Calculated properties

Compound  Space group  Theory  Cell volume per atom [Å³ per atom]  measured
titanium vanadium aluminum nitride Ti₃VAl₂N₂  P3m1, trigonal  r²SCAN  12.7  -
PdAu2Zn8  Imm2  r²SCAN  15.2  -
Sc₅Co₂Sn intermetallic  I4/mcm, tetragonal  r²SCAN  20.5  -
C₁₀H₈Hg₂N₆S₄  C2/c, monoclinic  r²SCAN+rVV10  13.8  volume = 14.19 Å³/atom (100 K, diffraction)
potassium plutonium oxide KPuO₃  Pm-3m, cubic  r²SCAN+U  15.5  -
ordered Ba₀.₅Sr₀.₅Hg₂  P6/mmm, hexagonal  r²SCAN  30.6  -
palladium tin chloride PdSn₂Cl₆  P2₁/c, monoclinic  r²SCAN+rVV10  25.1  -
Y2PdSb2  P63mc  r²SCAN+rVV10  25.2  -
Ga₄GeS₄  Pa-3, cubic  r²SCAN  21.2  -
Sc2CoCuC  P4/mmm  r²SCAN  14.6  -
ordered InSb₀.₇₅P₀.₂₅  Pmm2, orthorhombic  r²SCAN+rVV10  32.1  -
TaCoIrAl  F-43m  r²SCAN  14.3  -
CoIrPt₂ intermetallic  R3m, rhombohedral  r²SCAN  14.1  -
Sc3S2  R-3c  r²SCAN  19.9  -
Sc6MnCo2  Immm  r²SCAN  19.8  -
Au₆GeBi₂  P-3m1, trigonal  r²SCAN  20.8  -